DFT results

Al2 Ca3 Zn4 [#12]
functional: r2SCAN meta-GGA
DOS(EF): 0.43 per eV per atom

PdPtCu6 [P4/mmm]
functional: r2SCAN meta-GGA
mean Bader basin volume V_Bader of Pd: 15.6 Å³
mean Bader basin volume V_Bader of Pt: 17.7 Å³
mean Bader basin volume V_Bader of Cu: 11.0 Å³

Ra1 S2 Sn1 [#14]
functional: r²SCAN+rVV10
heat of formation: -1.46 eV per atom

Ce2 La1 Rb3 Se6 [#12]
functional: r²SCAN+rVV10
Ce–Se nearest-neighbor distance: 3.00 Å
La–Se nearest-neighbor distance: 3.03 Å
Rb–Se nearest-neighbor distance: 3.44 Å

C3 K1 O3 [#70]
functional: r2SCAN meta-GGA
V/N: 14.2 Å3/atom
measured: volume = 14.16 Å³/atom (100 K, diffraction)

Cu2Ge [I4/mmm]
functional: r2SCAN meta-GGA
absorption cross section per particle volume (C_abs/V) for a small sphere immersed in water, 400 to 700 nm: 14 μm²/μm³
absorption cross section per particle volume (C_abs/V) for a small sphere immersed in water, 700 to 1350 nm: 4.2 μm²/μm³

C11H12N2S [#2]
functional: r²SCAN+rVV10
V/N: 9.1 Å3/atom

WRuIr2 [Ama2]
functional: r2SCAN meta-GGA
heat of formation: -0.34 eV per atom

RbPb2Br5 [I4/mcm]
functional: r²SCAN+rVV10
EFG tensor eigenvalue Vzz for Rb: 0.35 ×10²¹ V/m²
(Vxx − Vyy)/Vzz at the Rb site: 0.00
Rb NQCC (absolute value): 1.13 MHz
frequency of the uppermost Rb NQR line: 0.567 MHz
EFG tensor eigenvalue Vzz for Pb: 15.0 ×10²¹ V/m²
(Vxx − Vyy)/Vzz at the Pb site: 0.69

Hf1 Ru5 V4 [#123]
functional: r2SCAN meta-GGA
modulus of elasticity in shear: 86.5 GPa
modulus of elasticity: 231 GPa
lateral contraction ratio ν: 0.34
mass density: 10.4 g cm⁻³
bulk modulus −V(∂P/∂V): 237 GPa
universal elastic anisotropy (AU): 0.20

Cs2 O6 Pb1 Se2 [#166]
functional: r²SCAN shifted to the HSE06 gap with spin–orbit coupling
refractive index n (λ → ∞): 1.86
high-frequency dielectric constant ε∞: 3.46
589 nm refractive index: 1.91
Δn(λ → ∞): 0.116
birefringence value (Δn) at λ = 589 nm: 0.127
νd: 27

Li1 Rb1 Se3 U1 [#63]
functional: r²SCAN+rVV10
conduction-band effective mass: 7.50 m₀